DFT results

compound & symmetry & case & method & incompressibility [GPa] & experimental value \\
\hline
CuAgIn$_2$Te$_4$ & I$\bar{4}$, tetragonal & - & DFT (PBEsol) & 47 & - \\
cubic AgY & Pm$\bar{3}$m, cubic & - & DFT (PBEsol) & 76 & bulk modulus = 70.1 GPa (single crystal, from measured single-crystal elastic constants) \\
cubic WV$_{3}$ & Fm$\bar{3}$m, cubic & - & PET-OMAD-S (machine-learned potential) & 196 & - \\
hexagonal close-packed elemental thallium & - & - & DFT (PBEsol) & 37 & bulk modulus = 35.9 GPa (298 K, isothermal) \\
BaAlGe & P-6m2 & - & DFT (PBEsol) & 48 & - \\
chalcopyrite copper aluminium disulphide & - & on the lattice of CuGaS2 & DFT (PBEsol) & 87 & unstrained CuAlS2 (chalcopyrite, I-42d): bulk modulus = 94 GPa \\
hexagonal zirconium dialuminide & P6/mmm, hexagonal & - & DFT (PBEsol) & 113 & - \\
galena (PbS) & Fm-3m & - & DFT (PBE) & 53 & bulk modulus = 58.6 GPa (295 K, Voigt-Reuss-Hill average of measured elastic constants) \\
zinc-blende ZnO & - & - & PET-OMAD-S (machine-learned potential) & 143 & ZnO (P63mc): bulk modulus = 139.4 GPa (adiabatic) \\
monoclinic Al$_{5}$Ag & P2/m, monoclinic & - & MACE-MPA-0 (machine-learned potential) & 82 & - \\
YHg & Pm-3m & - & DFT (PBEsol) & 75 & - \\
fcc calcium metal & Fm$\bar{3}$m, cubic & - & DFT (PBE) & 17 & bulk modulus = 18.4 GPa (fcc) \\
cubic caesium auride & Pm$\bar{3}$m, cubic & +0.5% biaxial strain in the (001) plane & DFT (PBEsol) & 15 & - \\
cubic ordered HgTe$_{0.75}$S$_{0.25}$ & P$\bar{4}$3m, cubic & - & DFT (PBEsol) & 45 & - \\
CuAu-ordered GaAs$_{0.5}$P$_{0.5}$ & - & - & DFT (PBEsol) & 76 & - \\
cubic InAg$_{2}$Ti & Fm$\bar{3}$m, cubic & - & DFT-LDA & 135 & - \\
A15 Mo$_{3}$Ge & - & - & PET-OMAD-S (machine-learned potential) & 234 & - \\
cubic Sc$_{3}$LaAs$_{4}$ & Pm$\bar{3}$m, cubic & - & PET-OMAD-S (machine-learned potential) & 67 & - \\
rock-salt calcium monosulfide & - & at 2 GPa & DFT (PBEsol) & 70 & CaS (Fm-3m) at ambient pressure: bulk modulus = 64 GPa \\
tetragonal Ga$_{2}$BAs$_{2}$Sb & I$\bar{4}$m2, tetragonal & - & MACE-MPA-0 (machine-learned potential) & 64 & - \\
trigonal GaCaGeH & P3m1, trigonal & - & PET-OMAD-S (machine-learned potential) & 54 & - \\
HfAg2In & Fm-3m & - & DFT-LDA & 138 & - \\
rhombohedral AlInSc$_{2}$N$_{4}$ & R3m, rhombohedral & - & PET-MAD-S 1.6 (machine-learned potential) & 214 & - \\
rhombohedral ordered Zr$_{0.5}$Ti$_{0.5}$N & R$\bar{3}$m, rhombohedral & - & PET-OMAD-S (machine-learned potential) & 242 & - \\
trigonal Zr$_{2}$HfCN$_{2}$ & P3m1, trigonal & - & DFT (PBEsol) & 262 & - \\
trigonal Sn$_{2}$CuAg & P$\bar{3}$m1, trigonal & - & DFT (PBEsol) & 82 & - \\
Cu3Ir & Pm-3m & - & PET-OMAD-S (machine-learned potential) & 195 & - \\
Pb2CdTe3 & P-3m1 & - & DFT (PBEsol) & 48 & - \\
gold & - & - & DFT-LDA & 198 & bulk modulus = 171 GPa (fcc, 298 K, from elastic constants) \\
cubic ordered PbTe$_{0.75}$Se$_{0.25}$ & Pm$\bar{3}$m, cubic & - & DFT (PBE) & 40 & - \\
orthorhombic ordered Mo$_{0.5}$W$_{0.5}$Si$_{2}$ & Cmmm, orthorhombic & - & DFT (PBEsol) & 226 & - \\
MgCdSe2 & P3m1 & - & DFT (PBEsol) & 49 & - \\